Hf₄Ge₄SeS₃ (I4mm); PET-OMat-S (machine-learned potential); transverse elastic wave velocity in the polycrystal 2.884 km s⁻¹; elastic-constant Debye temperature TD 363.8 K
Mg₄Te₃S (Cm); DFT (r2SCAN); formation enthalpy -1.17 eV per atom
SrMg₃Ge₂ (Pn3̄m); B3LYP; calculated electronic band gap 0.89 eV
Mg₄SSe₂Te (Pmm2); HISS; conduction-band effective mass 0.26 mₑ
tetragonal double perovskite Sr₂GaSbO₆; DFT (r2SCAN); total (electronic + ionic) dielectric constant 17.5; vs experiment: Sr2GaSbO6 (tetragonal): static permittivity = 12.7 (at 1 MHz)
Ga₂AlIn₄P₇ (Imm2); DFT (PBEsol); formation enthalpy -0.31 eV per atom
VGa (Cmcm), +1.5% biaxial strain in the (001) plane, other dimensions held; DFT (r2SCAN); electronic density of states near the Fermi level (within about 0.2 eV) 0.501 states/eV per atom; average electron speed at the Fermi level 2.904 10⁵ m/s; strain energy per atom 6.516 meV/atom; average in-plane stress (tensile positive) 4.779 GPa
CaMgZnAl (F4̄3m), at 1.5 GPa; MS-B86bl; calculated electronic band gap 0.00 eV
zinc-blende beryllium selenide, +0.8% biaxial strain in the (110) plane; GLLB-SC; calculated minimum direct band gap 5.784 eV; vs experiment: unstrained BeSe (zincblende, F-43m): smallest direct gap = 5.5 eV (direct gap at zone centre)
Ti₂VZn (P4/mmm); DFT (PBEsol); min. optical phonon freq. at Γ (imag. as negative) 167.4 cm^-1
HfNbCGa (P6₃mc); hybrid DFT (HSE06); electronic density of states near the Fermi level (within about 0.2 eV) 0.223 states/eV per atom
Al₄AsBi₃ (R3m); DFT (PBEsol) (remark: without LO-TO splitting); highest-frequency Γ mode without LO–TO splitting 340 cm^-1
BiSbNb₂O₈ (Cm); SevenNet-0 (machine-learned potential); atomic volume 14.8 Å3/atom
rock-salt barium telluride; SCAN+rVV10; atomic volume 43.4 Å3/atom; vs experiment: volume = 42.62 Å³/atom (diffraction)
NaSnP (R3m); DFT (LDA); atomic volume 24.8 Å3/atom
ZrTi₂Pt₃Si₃ (P3m1), -1% biaxial strain in the (0001) plane; DFT (r2SCAN); total (electronic + ionic) dielectric constant 20.7
Ag₂Al (P6̄2m); hybrid DFT (HSE06); calculated electronic band gap 0.00 eV
BeZn₃S₄ (P4̄3m), +1.6% uniaxial strain along [001]; DFT (r2SCAN); min. optical phonon freq. at Γ (imag. as negative) 97.10 cm^-1; average electronic part of the relative permittivity 5.315; mean long-wavelength refractive index 2.305; birefringence n∥ − n⊥ relative to the optic axis 0.016
Cs4Br3I (Cmmm); hybrid DFT (HSE06); formation enthalpy -1.91 eV per atom
SrCuIn₂Ge (I4mm); rev-vdW-DF2; atomic volume 23.2 Å3/atom
Ni₆Cu₂C (Fm3̄m); hybrid DFT (HSE06); calculated electronic band gap 0.00 eV
MnZnSn (P4/nmm), on the lattice of MnZnGe; DFT (PBEsol); electronic density of states near the Fermi level (within about 0.2 eV) 0.457 states/eV per atom; degree of spin polarisation around EF -18.73 %; maximum atom-resolved spin moment 2.022 μ_B
ZnO (P42/mnm); DFT (PBEsol); min. optical phonon freq. at Γ (imag. as negative) 48.06 cm^-1
AlGa₂As₂Sb (P3m1); DFT (r2SCAN); min. optical phonon freq. at Γ (imag. as negative) 51.89 cm^-1; directionally averaged lattice thermal conductivity κL at 300 K 26.09 W/(m K); κL (⊥ c, 300 K) 27.61 W/(m K); lattice thermal conductivity in the c direction at 300 K 23.04 W/(m K); isotopically pure lattice thermal conductivity κ_pure at 300 K, averaged over x, y and z 26.65 W/(m K)